Computed values

crystal & space group & system & theory & remark & result & measured \\
\hline
Cs2PtI6 & Fm-3m & -0.75% biaxial strain in the (111) plane & r²SCAN & doubtful & hole eff. mass (directional harmonic avg.) 0.895 m0 & - \\
tetragonal SnZnNa$_2$Se$_4$ & I$\bar{4}$2m & external pressure of 4 GPa & GW (G0W0@r²SCAN) & - & theoretical direct band gap 3.045 eV & - \\
orthorhombic Al$_4$PAsSb$_2$ & Amm2 & external pressure of 1 GPa & B3PW91 & - & theoretical direct band gap 1.739 eV & - \\
orthorhombic CuPd$_2$Ta & Fmmm & - & MACE-MPA-0 (machine-learned potential) & - & formation energy per atom -0.33 eV atom⁻¹ & - \\
Nb2Ta2S5Se3 & P3m1 & at 3 GPa & SG4 & - & D(E) averaged from about 0.4 eV below to about 0.4 eV above E$_F$ 0.490 states/eV per atom & - \\
monoclinic CuBS$_2$ & P2$_1$ & - & DD-RSH-CAM & - & theoretical direct band gap 2.571 eV & CuBS2 (I-42d): band gap 3.61 eV (powder, UV-Vis diffuse reflectance) \\
rhombohedral BiOsBa$_2$O$_6$ & R$\bar{3}$ & - & r²SCAN & - & conduction-band effective mass 0.57 m0 & - \\
tetragonal Ru$_4$W & I4/m & with the lattice vectors of WAl$_4$ & HSE12s & - & theoretical E$_g$ 0.00 eV & - \\
tetragonal Zn$_3$S$_2$Se & P$\bar{4}$m2 & - & B3LYP & - & theoretical E$_g$ 3.13 eV & - \\
monoclinic TaLuN$_2$O & P2$_1$/c & - & MACE-MPA-0 (machine-learned potential) & without LO-TO splitting & highest-frequency Γ mode without LO–TO splitting 890 cm⁻¹ & - \\
Ga2Se3 & P61 & -0.5% biaxial strain in the (10-10) plane & r²SCAN & - & hole eff. mass (directional harmonic avg.) 0.582 m0; total energy per atom referenced to zero strain 0.406 meV/atom; average in-plane stress (tensile positive) -0.420 GPa & - \\
La2RhPt3Sn4 & P-4m2 & at 2 GPa & r²SCAN & - & D(E) averaged from about 0.2 eV below to about 0.2 eV above E$_F$ 0.566 states/eV per atom & - \\